crystal; symmetry; system; method; remark; result; measured
Mg8Au3Sn2; Cmmm; (010) surface, 13.7 Å film; mBEEF; -; calculated VBM–CBM gap 0.0 eV; -
KSrSb; P63/mmc; -; PBEsol; -; "hole effective mass (harmonic mean over directions) 0.141 mₑ; VRH shear modulus G 17.69 GPa; Hill-averaged Young's modulus 43.53 GPa; C11 52.34 GPa; C12 22.72 GPa"; -
Ag2CuSn; Pmmn; -; r²SCAN; -; E_form 0.1 eV/atom; -
Ba2Ag3GaAl4; C222; -; r²SCAN; -; "a 6.485 Å; b lattice parameter 6.492 Å; cell length c 11.14 Å"; -
MgHfNiZn (110) surface; F-43m; 11.1 Å thick film; vdW-DF-cx; -; density of states N(E) averaged over approximately E_F ± 0.2 eV 0.602 states/eV per atom; -
CaCd2; P63/mmc; -; r²SCAN; -; "a 5.997 Å; cell length c 9.589 Å"; a = 5.993, c = 9.654 Å (C14)
Mg2AgInS4; Cm; -; PET-OMat-S (machine-learned potential); without LO-TO splitting; highest phonon wavenumber at q = 0 (without LO–TO splitting) 362 cm^-1; -
Pd5CuIn2; Pbam; neutral N interstitial, 32-atom supercell; r2SCAN+SOC; -; density of states N(E) averaged over approximately E_F ± 0.4 eV 0.323 states/eV per atom; -
L12 PdCu3; Pm-3m; vanadium atom occupying a Pd lattice site, 1 of 8 replaced; r2SCAN+rVV10; -; substitutional energy 1.2 eV; -
Rb2PdSSe (100) surface; Imm2; 7.4 Å thick film; r²SCAN; -; calculated direct band gap 0.767 eV; -
Ba3Ta4O12; Im-3m; Bi atom occupying a Ta lattice site, 1 of 8 replaced; r²SCAN; -; "a 8.213 Å; average of the 6 shortest interatomic distances from the doping site 2.243 Å; volume change per atom 4.644 %"; -
Fe2Rh8PtAuGa4; I4/mmm; -; PBEsol; -; volume per atom 14 Å3/atom; -
SrPdPO5; C2/c; neutral Li interstitial, 32-atom supercell, referenced to the pure elements; PBEsol; -; E_f -2.8 eV; -
Mo9PtNiCu; P4mm; -; r2SCAN+SOC; -; density of states N(E) averaged over approximately E_F ± 0.4 eV 0.738 states/eV per atom; -
TiWCu; P4/nmm; -; vdW-DF; -; density of states N(E) averaged over approximately E_F ± 0.2 eV 0.516 states/eV per atom; -
NbVP; P31m; neutral Nb monovacancy, 27-atom supercell; r²SCAN; -; "avg. 1NN radial relaxation around the defect (+ outward, − inward) -0.033 Å; greatest distance moved by any host atom 0.062 Å"; -
ScRu2Bi; -; (110) film, about 9 Å thick; PBEsol; doubtful; density of states N(E) averaged over approximately E_F ± 0.2 eV 0.764 states/eV per atom; -
Sc2CoSiGe; C2/m; Zr atom occupying a Sc lattice site (6-fold site), 1 of 12 replaced; PBEsol; -; density of states N(E) averaged over approximately E_F ± 0.4 eV 0.650 states/eV per atom; -
Rh4Ni5; I4/mmm; -; PBEsol; -; calculated VBM–CBM gap 0.0 eV; -
TaTe2; R3m; -; LDA; -; "density of states N(E) averaged over approximately E_F ± 0.2 eV 0.926 states/eV per atom; Fermi-surface average of v_F 2.612 10⁵ m/s"; -
LiNbO3-type MgTiO3; R3c; Te atom occupying a Mg lattice site, 1 of 8 replaced; r²SCAN; -; "a 5.144 Å; cell length c 13.74 Å; average of the 6 shortest interatomic distances from the doping site 2.145 Å; volume change per atom 3.007 %"; -
Sr5Cu2O8; I4/mmm; neutral B interstitial, 45-atom cell, from the pure elements; r2SCAN+D3(BJ)-ATM; doubtful: it includes the strain energy of another functional's geometry; E_f -3.6 eV; -
orthorhombic Ba2SiO4; -; Cr atom occupying a Si lattice site, 1 of 4 replaced; PBEsol; -; calculated energy separation between the highest filled and lowest empty states 0.987 eV; -
B2 TiRu; Pm-3m; Na atom occupying a Ti lattice site, doped with 6.25% sodium; PBEsol; -; density of states N(E) averaged over approximately E_F ± 0.4 eV 0.326 states/eV per atom; -
LaInZnTe3; P21/m; -; r²SCAN; -; "VRH shear modulus G 13.00 GPa; Hill-averaged Young's modulus 31.90 GPa; Poisson's ratio (Hill) 0.228; isotropic aggregate V_P 2.610 km/s; v_t (polycrystal) 1.550 km/s"; -
ScPbIO6; P312; neutral H interstitial, 27-atom supercell; PBEsol; -; "cell spin magnetic moment 1 μB; highest spin magnetic moment among all atomic sites 0.151 μB"; -
Nb3Ti5C8; R3m; -; MACE-MPA-0 (machine-learned potential); -; E_form -0.8 eV/atom; -
ordered Mg0.25Zn0.75O; C2/m; Ni atom occupying a Zn lattice site (site 2 of 2), doped with 8.33% nickel; PBEsol; doubtful; calculated maximum bandgap in the neighbourhood of the Fermi energy 0.441 eV; Mg0.25Zn0.75O (alloy, P63mc): band gap 3.83 eV (film, optical absorption)
Ta7W5; Cmmm; Ti substituting for W (next to 7 Ta and 7 W), 1 in 10; HSE06; -; density of states N(E) averaged over approximately E_F ± 0.4 eV 0.750 states/eV per atom; -
Fe4Co3; I4/mmm; (100) surface, 7.0 Å film; PBEsol; -; work function Φ 4.1 eV; -
LiBaBiI3Cl3; P1; -; PBEsol; -; E_form -1.5 eV/atom; -
Pt3SeS5; Cm; -; PET-OMat-S+D3(BJ) (machine-learned potential); doubtful: it relaxed to a cell whose proportions differ from the given one's by over 8%; "VRH shear modulus G 47.64 GPa; Hill-averaged Young's modulus 114.5 GPa; Poisson's ratio (Hill) 0.202"; -